formula  symmetry  system  measured  theory  result
antimony pentoxide  C2/c, No. 15  -  formation enthalpy -232 kcal/mol (298 K)  r2SCAN  formation enthalpy -1.42 eV per atom
Cs2NbVO6  P21/m  (102) surface  -  r2SCAN+rVV10  surface energy 0.32 J/m²
AgAsSr  P4/nmm, No. 129  -  AgAsSr (P63/mmc): volume 24.55 Å³/atom (diffraction)  r2SCAN+rVV10  atomic volume 24.1 Å3/atom
BeCa2F6  C2/c, No. 15  -  -  PBEsol ΔSCF, scaled to measurement  estimated lowest 4f→5d absorption energy of Ce³⁺ 4.37 eV
HoNi2P2  I4/mmm, No. 139  -  -  r2SCAN  formation enthalpy -1.09 eV per atom
sodium tetrachloropalladate  P2_1/c, No. 14  -  -  HSE06  calculated minimum direct band gap 3.07 eV
Br6Ca2Zn  P-31m, No. 162  -  -  vdW-DF3-opt2  formation enthalpy -1.65 eV per atom
AlAsO4  R32  (01-12) surface  -  r2SCAN+rVV10  ionization energy calculated with the slab's functional 9.56 eV; χ (same functional as the slab calculation) 5.57 eV
NiSi2/Si (type A, doping 3 × 10²⁰ cm⁻³)  -  -  -  Ours   (r2SCAN)  Φ_Bn 0.511 eV; depth of the Fermi energy within the bands of the slab itself 0.00 eV; base-10 logarithm of the contact resistivity to p-type material -8.90 Ω cm²
Lu3O16ScV4  P-4m2, No. 115  -  -  r2SCAN  atomic volume 12.5 Å3/atom
As4IKO6  P6/mmm, No. 191  -  -  vdW-DF3-opt2  formation enthalpy -1.38 eV per atom
P-copper tungsten sulfide  -  -  -  HSE06+D3  formation enthalpy -0.39 eV per atom
CaSc2Si2Th  P4/nmm, No. 129  -  -  PBEsol  formation enthalpy -0.58 eV per atom
KNi4Se2  Cmmm  -  -  PBE  crystallographic density D_x 5.87 g/cc; E_compound − E_competing phases 58 meV per atom; cohesive energy E_c 3.94 eV per atom; density of states at the Fermi energy 1.04 per eV per atom
CaSe2Zn  P-4m2, No. 115  -  -  r2SCAN+rVV10  crystallographic density D_x 4.67 g/cc; cohesive energy E_c 3.51 eV per atom
CrBrCl  Cm  -  -  r2SCAN+rVV10  net magnetic moment μ 0.00 Bohr magnetons per atom